Task: estimate the vdW-DF result for WSrBa₂O₆ (C2/m).
Answer: formation energy from the elements -3.16 eV/atom

Q: What does PET-OMat-S+D3(BJ) (machine-learned potential) give for LuAsO₄ (I4₁/a)?
A: The volume per atom is 11.2 A^3/atom.
Measurements on LuAsO4 (I41/amd) find a volume of 12.53 Å³/atom (diffraction).